Calculated properties

With DFT (LDA), we obtain for MoSeTe [P-6m2, #187] a computed maximum bandgap in the neighbourhood of the Fermi energy of 0.592 eV and a computed HOMO-LUMO gap of 0.592 eV.
With DFT-PBEsol, we obtain for GaInNSb [P3m1, #156] a formation enthalpy of 0.10 eV per atom.
With DFT-PBEsol, we obtain for oxygen on the fluorine site (1-fold site) in AlF4Tl [P4/mmm, #123] (with 6.25% oxygen) a net magnetic moment of the simulation cell (spin only) of 1 Bohr magnetons and a largest local magnetic moment (spin contribution) of 0.558 Bohr magnetons.
Calculations on CoHfNiSi2 [I-4m2, #119] with MACE-MPA-0 (machine-learned potential) yield a G_VRH of 86.34 GPa, an E_VRH of 222.1 GPa, an elastic stiffness constant C11 of 265.8 GPa, an elastic stiffness constant C12 of 104.9 GPa, an elastic stiffness constant C13 of 136.8 GPa and an elastic stiffness constant C33 of 273.1 GPa.
In experiments on S3TaTl (Pnma), the volume is 22.97 Å³/atom (diffraction). Calculations on S3TaTl [Pnma, #62] with PET-OMat-S (machine-learned potential) yield a volume per atom of 24.6 Å^3/atom.
Calculations on MoSeTe3W [P3m1, #156] with PBE0@PBE yield a computed maximum bandgap in the neighbourhood of the Fermi energy of 1.711 eV and a computed HOMO-LUMO gap of 1.711 eV.
Calculations on Ge7Si4Sn [P3m1, #156] with DFT (LDA) yield an elastic stiffness constant C33 of 167.4 GPa, an elastic stiffness constant C44 of 38.45 GPa, an isotropic Poisson ratio (VRH) of 0.239 and a HV (empirical estimate) of 6.980 GPa.
With HSE06@PBE, we obtain for Ge3Se4Sn [Pm, #6] a computed maximum bandgap in the neighbourhood of the Fermi energy of 1.040 eV and a computed HOMO-LUMO gap of 1.040 eV.
With DFT-PBEsol, we obtain for the (010) surface plane of Ge2N4Si [P21/m, #11] (t_film = 6.0 Å) a computed energy gap of 1.44 eV.
Calculations on Ge3Pd4Si [Pm, #6] with MS2 (remark: doubtful: it includes the strain energy of another functional's geometry) yield a PdSi–PdGe mixing energy (Pnma endmembers as reference) of 3.781 meV atom⁻¹.
Calculations on the (100) surface plane of HfO6Sr2Ti [I4/m, #87] (t_film = 11.3 Å) with DFT-PBE yield an E_vac − E_VBM of 6.09 eV.
Calculations on AlGa6InN8 [P1, #1] with PBEsol+D3 (remark: doubtful: it includes the strain energy of another functional's geometry) yield an InGa3N4–AlGa3N4 mixing energy (Cm endmembers as reference) of 0.782 meV atom⁻¹.